Si5CGe4 (R3m) / PBEsol / density of states within about 0.4 eV of the Fermi level: 0.098 states/eV per atom
ordered In0.5Ga0.5Te (#186), atomically thin sheet, 2 layers / HSE06@PBE / calculated smallest direct gap: 1.502 eV
SnPb4Se5(100) surface (#139), 4.3 Å film / HSE06 / ionization energy: 4.98 eV
SnS2 (tin(IV) sulfide) (#227), (001) slab, 7.8 Å film / PET-MAD-S 1.6 (machine-learned potential) / surface energy: 0.41 J/m2
ordered RbCl0.5I0.5 (#123), substitutional Te on the Cl site (Te_Cl), 1 in 8 / PBE / net spin moment of the cell: 0.996 μB / largest spin moment on one atom: 0.376 μB
HfSi5C4Ge2 (Pmm2) / PBE / density of states within about 0.4 eV of the Fermi level: 0.183 states/eV per atom
WMoO6 (Amm2), sheet, 1 layer / LDA (remark: doubtful: it includes the strain energy of another functional's geometry) / energy of formation: -2.29 eV/atom
AlInAsP (#156) / HSE06@PBE / calculated band gap: 1.94 eV
TiSnS4 (P2/m), sheet, 2 layers / PBE+D3(BJ) / cleavage energy: 0.42 J/m2
TaSe2 (tantalum(IV) selenide) (#194) / PBE+D3(BJ) / volume: 21.5 Å³/atom; vs experimental value: volume = 21.58 Å³/atom (diffraction)
rock-salt strontium monoselenide (#225) / r2SCAN / volume: 30.9 Å³/atom; vs experimental value: volume = 30.23 Å³/atom (diffraction)
Pb3HgNa4Li8 (#221) / RPBE (remark: doubtful: it includes the strain energy of another functional's geometry) / energy of formation: -0.26 eV/atom
2H-carborundum(10-10) surface (#186), 10.7 Å film, hydrogen-capped / PBE / surface energy relative to the bulk and H2 molecules: -0.046 J/m²
Ga2NP (#156), substitutional Te on the P site (Te_P), 1 in 9 / PBEsol+D3(BJ) (remark: doubtful) / density of states within about 0.4 eV of the Fermi level: 0.080 states/eV per atom
SiO2 (silicon dioxide) (#152), neutral Si-site vacancy (V_Si), 27-atom cell, Si-rich / LDA (remark: doubtful) / defect formation energy: 17.25 eV
MgO (magnesia), neutral Mg-site vacancy (V_Mg), 54-atom cell, Mg-rich / SevenNet-0 (machine-learned potential) / defect formation energy: 6.99 eV
Cu5Co(001) surface (#10), 12.4 Å film / RPBE (remark: doubtful: it includes the strain energy of another functional's geometry) / surface energy: 1.51 J/m2
GeSi2O6 (#5), substitutional Ga on the Si site (Ga_Si), 12.5% Ga / r2SCAN / net spin moment of the cell: 1 μB / largest spin moment on one atom: 0.194 μB
chalcopyrite AIS(110) surface (#122), 4.2 Å film / HSE06@PBE / calculated smallest direct gap: 3.017 eV; vs experimental value: bulk AgInS2 (tetragonal chalcopyrite, I-42d): band gap = 1.87 eV
TaW2N3 (R32) / r2SCAN+rVV10 / density of states within about 0.4 eV of the Fermi level: 0.448 states/eV per atom
AlInO3 (#8), neutral In-site vacancy (V_In) (4-fold site), 30-atom cell, from the pure elements / r2SCAN / defect formation energy: 7.45 eV
NiWO4 (P2/c), (001) surface, 7.4 Å film / HSE06 / ionization energy: 7.87 eV
tetragonal silicon(IV) sulfide(110) surface (#122), 5.7 Å film / r2SCAN / ionization energy: 7.02 eV
VW3Si8 (Immm), (010) surface, 3.9 Å film / PBE / work function: 4.46 eV